DFT results

CuIrS<sub>3</sub> (Cmc2<sub>1</sub>) was studied in r²SCAN, where its bulk modulus K equals 139 GPa.

Nb<sub>5</sub>Ga<sub>4</sub> (P6<sub>3</sub>/mcm) was studied in GGA-PBE, where its bulk modulus K equals 160 GPa.

Within rev-vdW-DF2, PbAuSiTe3 (C2/m) is found to have a density of 6.88 g cm⁻³ and an energy above the convex hull of competing phases of 97 meV atom⁻¹.

Within r²SCAN, Tl<sub>6</sub>Mo<sub>2</sub>O<sub>9</sub> (Fm-3m) (spin-paired calculation) is found to have a density of 6.98 g cm⁻³ and an atomisation energy per atom of 4.31 eV atom⁻¹.

Experimentally, FeF2 (amorphous) has a saturation moment per atom of 1.3 μB (film, approximate; saturated at high field, below 21 K, magnetization). Experimentally, FeF2 (rutile, P42/mnm) has an ordered moment of 3.93 μB (single crystal, for Fe, high-energy nonresonant magnetic x-ray diffraction). FeF<sub>2</sub> (C2/m) was studied in r2SCAN+U, where its largest site-resolved magnetic moment equals 3.45 Bohr magnetons, its saturation magnetization equals 0.25 T and its lowest energy among non-FM spin configurations, referenced to FM equals -15 meV per magnetic atom.

As measured, MgSiN2 (Pna21) has a smallest direct gap of 6.35 eV (film, optical transmittance) and a density of 3.12 g/cm³ (X-ray density, X-ray powder diffraction). Within r2SCANh, chalcopyrite MgSiN<sub>2</sub> is found to have a calculated direct band gap of 4.99 eV, a density of 3.18 g cm⁻³ and an energy above the convex hull of competing phases of 34 meV atom⁻¹.

Within r²SCAN, MgTa<sub>2</sub>S<sub>6</sub> (C2/m) is found to have an E<sub>form</sub> of -1.1 eV atom⁻¹.

KMnGeO<sub>4</sub> (Pnma) was studied in r2SCAN+U+rVV10, where its E<sub>form</sub> equals -1.9 eV atom⁻¹.